## monoclinic CuWO₄ (space group P2₁/c, #14)
r2SCAN+U results
largest spin moment within a sphere: 0.72 μB
best other order less best altermagnet: -13 meV per magnetic atom
experimental value: CuWO4 (triclinic cuproscheelite, P-1): ordered moment 0.67 μB (for Cu)

## tetragonal Sr₂Cu₂CoO₂Se₂ (space group I4/mmm, #139)
r2SCAN results
largest spin moment within a sphere: 2.39 μB

## monoclinic NaFe₂Cl₆ (space group C2, #5)
r2SCAN+U+rVV10 results
largest spin moment within a sphere: 3.88 μB
mean spin splitting in the top 1 eV of filled states: 0.008 eV
mean spin splitting in the bottom 1 eV of empty states: 0.004 eV
best other order less best altermagnet: 0.3 meV per magnetic atom

## monoclinic SrYb₄Si₅O₁₇ (space group P2₁/m, #11)
r2SCAN results
largest spin moment within a sphere: 0.95 μB
best other order less best altermagnet: -0.3 meV per magnetic atom

## orthorhombic Sc₆Co₂Pd (space group Immm, #71)
r2SCAN results
largest spin moment within a sphere: 0.56 μB

## orthorhombic Y₃Fe₂Ge₃ (space group Cmcm, #63)
r2SCAN results
largest spin moment within a sphere: 2.64 μB
best other order less best altermagnet: -60 meV per magnetic atom

## cubic Sr₂AlIrO₆ (space group Fm3̄m, #225)
r2SCAN results
largest spin moment within a sphere: 0.69 μB

## Tl4Cu3F10 (space group I4/mmm)
r2SCAN+U results
largest spin moment within a sphere: 0.82 μB

## tetragonal Pt₂FeGa (space group P4/mmm, #123)
r2SCAN results
largest spin moment within a sphere: 3.18 μB

## tetragonal Ti₄CrGe₃ (space group I4/mcm, #140)
r2SCAN results
largest spin moment within a sphere: 2.55 μB

## YCrIrO6 (space group P-31c)
r2SCAN+U results
largest spin moment within a sphere: 2.23 μB

## orthorhombic Y₅Fe₂In₄ (space group Pbam, #55)
r2SCAN results
largest spin moment within a sphere: 2.74 μB
best other order less best altermagnet: -79 meV per magnetic atom

## monoclinic Tl₂RuCl₄F₂ (space group C2/m, #12)
r2SCAN+rVV10 results
largest spin moment within a sphere: 1.11 μB

## orthorhombic BaGdAuSe₂S (space group Cmcm, #63)
r2SCAN+rVV10 results
largest spin moment within a sphere: 6.97 μB
best other order less best altermagnet: -0.2 meV per magnetic atom

## MgMnF4 (space group P21/c)
r2SCAN+U results
largest spin moment within a sphere: 4.23 μB
best other order less best altermagnet: -0.3 meV per magnetic atom

## orthorhombic Mn₂Rh₃In (space group Cmmm, #65)
r2SCAN results
largest spin moment within a sphere: 3.96 μB

## monoclinic PbFeP₂O₇ (space group P2₁/c, #14)
r2SCAN+U results
largest spin moment within a sphere: 3.42 μB
best other order less best altermagnet: -0.5 meV per magnetic atom

## monoclinic PtAu(SO₄)₂ (space group C2/m, #12)
r2SCAN results
largest spin moment within a sphere: 0.53 μB

## monoclinic RbNiNpSe₃ (space group P2₁/m, #11)
r2SCAN+rVV10 results
largest spin moment within a sphere: 3.41 μB

## hexagonal FeNiGe (space group P6₃/mmc, #194)
r2SCAN results
largest spin moment within a sphere: 2.79 μB
best other order less best altermagnet: -386 meV per magnetic atom

## monoclinic FrTiI₃ (space group C2/m, #12)
r2SCAN+U+rVV10 results
largest spin moment within a sphere: 1.73 μB

## Sc3Co2Sn4 (space group C2/m)
r2SCAN results
largest spin moment within a sphere: 1.37 μB

## cubic Sr₂AlOsO₆ (space group Fm3̄m, #225)
r2SCAN results
largest spin moment within a sphere: 1.29 μB

## Ba3Cr2NbO9 (space group P-3m1)
r2SCAN+U results
largest spin moment within a sphere: 2.10 μB

## monoclinic Cu₂O(SeO₄) (space group C2/m, #12)
r2SCAN+U results
largest spin moment within a sphere: 0.70 μB
best other order less best altermagnet: -3.8 meV per magnetic atom

## tetragonal ScCrRh₆ (space group P4/mmm, #123)
r2SCAN results
largest spin moment within a sphere: 2.64 μB

## rhombohedral Ra₂EuBiO₆ (space group R3̄, #148)
r2SCAN results
largest spin moment within a sphere: 5.91 μB

## tetragonal Fe₂MnAl (space group I4mm, #107)
r2SCAN results
largest spin moment within a sphere: 3.38 μB

## tetragonal Rb₂TlPuO₆ (space group I4/mmm, #139)
r2SCAN results
largest spin moment within a sphere: 1.05 μB

## hexagonal Nb₂Cr₃Ir (space group P6₃/mmc, #194)
r2SCAN results
largest spin moment within a sphere: 1.69 μB

## orthorhombic Sc₃Zr₂In (space group Pmc2₁, #26)
r2SCAN results
largest spin moment within a sphere: 0.18 μB

## Cu(O2)(SeO3) (space group P212121)
r2SCAN results
largest spin moment within a sphere: 0.53 μB
mean spin splitting in the top 1 eV of filled states: 0.016 eV
mean spin splitting in the bottom 1 eV of empty states: 0.012 eV
best other order less best altermagnet: 1.5 meV per magnetic atom